First-principles data

crystal & space group & case & functional & remark & result & experiment \\
\hline
BiVAs$_{2}$ & R3m & - & rev-vdW-DF2 & - & average DOS within approximately ±0.2 eV of the Fermi level 0.988 states/eV per atom; mean magnitude of the group velocity on the Fermi surface 3.363 10⁵ m/s & - \\
mercurous sulfate & P2/c & -1.6% uniaxial strain parallel to [010] & rev-vdW-DF2 & - & theoretical direct gap E$_{g}$,dir 2.514 eV & - \\
alpha-carbon tetrafluoride & - & at p = 4 GPa & DD-r²SCANH & - & theoretical direct gap E$_{g}$,dir 17.51 eV & - \\
NiGe$_{4}$ & P3$_{1}$21 & ε$_{biax}$ = +2% in the (0001) plane & PBEsol & - & average DOS within approximately ±0.4 eV of the Fermi level 0.379 states/eV per atom; strain energy 6.672 meV/atom; average in-plane normal stress (+ tensile, − compressive) 3.298 GPa & - \\
Fe$_{2}$Pd$_{7}$ & P-62m & in the Fe$_{2}$Ni$_{7}$ lattice & r²SCAN & - & average DOS within approximately ±0.2 eV of the Fermi level 0.479 states/eV per atom; spin polarization ratio near the Fermi energy -35.12 %; maximum spin magnetic moment on a single atom 3.051 μ_B & - \\
ZrZnSnAl & Pmmm & - & PET-OMat-S (machine-learned potential) & - & bulk modulus K 81 GPa & - \\
platinum disulfide & P6$_{3}$mc & in the PbS$_{2}$ lattice & r²SCAN+rVV10 & - & mean nearest-neighbour distance 2.466 Å; avg. NN distance at the Pt site (6 neighbors) 2.466 Å & - \\
WPt6Ti5 & Cmmm & on the lattice of WRu6Ti5 & HSE06 & - & average DOS within approximately ±0.4 eV of the Fermi level 0.609 states/eV per atom & - \\
ZrMo$_{2}$Se$_{4}$Te$_{2}$ & Cm & - & BEEF-vdW & - & average DOS within approximately ±0.2 eV of the Fermi level 0.508 states/eV per atom & - \\
A15 niobium-tin & - & ε$_{biax}$ = -2% in the (110) plane & PBEsol & - & volume per atom 17.9 Å3/atom & unstrained Nb3Sn (Pm-3n): volume = 18.42 Å³/atom (diffraction) \\
V$_{3}$Mo$_{4}$ & I4/mmm & ε$_{biax}$ = -1.5% in the (110) plane & r²SCAN & - & average DOS within approximately ±0.2 eV of the Fermi level 0.583 states/eV per atom; strain energy 6.954 meV/atom; average in-plane normal stress (+ tensile, − compressive) -4.978 GPa & - \\
Rb$_{2}$SnCl$_{4}$I$_{2}$ & I4/mmm & - & LDA & - & theoretical band gap 1.13 eV & - \\
ordered MgTiIrIn$_{0.5}$Al$_{0.5}$ & P-4m2 & ε$_{biax}$ = -0.5% in the (001) plane & HSE06 & - & strong-absorption onset (α = 10 μm⁻¹) 1.937 eV; optical reflectivity at a wavelength of 589 nm 49.56 %; real part of the complex refractive index at 589 nm 5.563; imaginary refractive index (589 nm) 1.020; real part of the complex refractive index at 193 nm 2.010; imaginary refractive index (193 nm) 2.710 & - \\
NaBaVF$_{6}$ & P312 & - & rSCAN & doubtful: it includes the strain energy of another functional's geometry & formation energy -3.51 eV/atom & - \\
VMnAl$_{2}$ & P4/mmm & ε$_{biax}$ = -1.5% in the (001) plane & r²SCAN & doubtful & orbital magnetic moment of the most magnetic element 0.017 μ_B; strain energy 5.551 meV/atom; average in-plane normal stress (+ tensile, − compressive) -4.427 GPa & - \\
CaTlO$_{6}$I & P312 & - & r²SCAN & - & C$_{33}$ 99.71 GPa; C$_{44}$ 37.20 GPa; ν$_{VRH}$ 0.310; longitudinal wave speed c$_{L}$ in a polycrystal 4.920 km/s; transverse wave speed c$_{T}$ in a polycrystalline solid 2.579 km/s; elastic-constant Debye temperature T$_{D}$ 355.2 K & - \\
1T-NbSe2 & P-3m1 & -1.2% uniaxial strain along [1-100] & r²SCAN+D3(BJ) & - & volume per atom 21.7 Å3/atom & unstrained NbSe2 (P-6m2): volume = 21.56 Å³/atom (diffraction) \\
Ti$_{2}$PdNi$_{3}$Al$_{2}$ & P3m1 & -2% uniaxial strain parallel to [1-100] & r²SCAN & - & volume per atom 13.7 Å3/atom & - \\
MoCu & Pmma & - & optB86b-vdW & - & volume per atom 13.7 Å3/atom & - \\
HfZr$_{2}$S$_{4}$Se$_{2}$ & P-3m1 & - & PBEsol & - & theoretical band gap 0.48 eV & - \\
VRu$_{2}$HfN$_{4}$ & P3m1 & in the VRu$_{2}$MoN$_{4}$ lattice & r²SCAN & - & mean nearest-neighbour distance 2.036 Å; avg. NN distance at the Hf site (6 neighbors) 2.257 Å & - \\
BeNi$_{2}$Si & P4/mmm & - & r²SCAN & - & crystallographic density D$_{x}$ 6.534 g/cc; mean nearest-neighbour distance 2.334 Å; lattice parameter a 2.750 Å; c lattice constant 5.192 Å; avg. NN distance at the Ni site (14 neighbors) 2.492 Å & - \\
BaSrSbCl & R3m & - & rev-vdW-DF2 & - & theoretical band gap 0.96 eV & - \\
ScPtPdCu & Pmmm & - & r²SCAN & - & average DOS within approximately ±0.2 eV of the Fermi level 0.174 states/eV per atom; mean magnitude of the group velocity on the Fermi surface 5.015 10⁵ m/s & - \\